Calculated properties

Compound  Symmetry  System  Functional  Result  observed
NbSe<sub>2</sub>Cl<sub>2</sub>  -  2D form, -2% uniaxial strain in its plane, at right angles to a shortest lattice vector  HLE17  mean electron effective mass 1.24 m_e  -
LiAg2TaSe4  I-4  -4.5% uniaxial strain along [100], other dimensions held  SG4  energy relative to the unstrained cell 8.851 meV/atom; uniaxial stress, positive in tension -2.472 GPa  -
TiMo3  Fm-3m  -  vdW-DF3-opt2  bulk modulus 229 GPa  -
Pb3ZnS4  P-43m  -  PET-OMat-S (machine-learned potential)  volume 32 Å³/atom  -
intermetallic FeCo<sub>9</sub>Pt<sub>2</sub>  P3m1, #156  -  PBEsol+DMFT  largest lasting moment of a d shell in the paramagnet 2.034 μB; largest instantaneous moment of a d shell 2.509 μB  -
Pd2TeSe3  Pc  +0.75% biaxial strain in the (010) plane  rev-vdW-DF2  computed band gap 0.0 eV  -
BaCu2O2  I41/amd  -  HSE06 hybrid DFT  lattice constant a 5.755 Å; lattice constant c 10.06 Å; density 5.907 g/cm³; mean distance to the nearest neighbour 1.998 Å; shortest distance from Cu to its first shell of neighbours 1.841 Å; longest distance from Cu to its first shell of neighbours 1.841 Å  a = 5.722, c = 10.064 Å (diffraction)
CBrN  R3m, #160  on the lattice of CIN  DFT-LDA  bulk modulus 4 GPa  -
ordered BeHg<sub>0.5</sub>Zn<sub>0.5</sub>Te<sub>0.5</sub>Se<sub>1.5</sub>  Cm, #8  -1.6% biaxial strain in the (001) plane  HSE06 hybrid DFT  computed smallest direct gap 1.507 eV  -
A15 Zr3Au  Pm-3n  -1.5% biaxial strain in the (111) plane  DFT (PBEsol)  density of states within about 0.2 eV of the Fermi level 1.063 states/eV per atom; mean in-plane stress, positive in tension -2.872 GPa  -
lead magnesium tin telluride PbMgSn<sub>2</sub>Te<sub>4</sub>  Cmmm, #65  -  r2SCAN meta-GGA  shear modulus (Hill average) 26.24 GPa; Young's modulus (Hill average) 65.88 GPa; Poisson's ratio (Hill average) 0.255; longitudinal speed of sound in a polycrystal 3.514 km/s; transverse speed of sound in a polycrystal 2.015 km/s; elastic Debye temperature 211.1 K  -
intermetallic PdNi<sub>4</sub>Cu<sub>4</sub>In<sub>3</sub>  P3m1, #156  at 6 GPa  r²SCAN-L  density of states within about 0.4 eV of the Fermi level 0.508 states/eV per atom  -
Ca4Co3Ir3Pb2  R-3m  +1% biaxial strain in the (0001) plane  TASK  density of states within about 0.4 eV of the Fermi level 0.660 states/eV per atom; spin polarisation near the Fermi level -31.77 %; largest spin moment on one atom 1.917 μB  -
NaCl-type mercury selenide  -  at 3 GPa  mBEEF  volume 23 Å³/atom  HgSe (F-43m) at ambient pressure: volume 27.98 Å³/atom (diffraction)
TaAu2  P6/mmm  -  OFR2  density of states within about 0.2 eV of the Fermi level 0.308 states/eV per atom; mean Fermi velocity 6.527 10⁵ m/s  -
WPd6Ga  P4/mmm  -  TM  density of states within about 0.2 eV of the Fermi level 0.705 states/eV per atom  -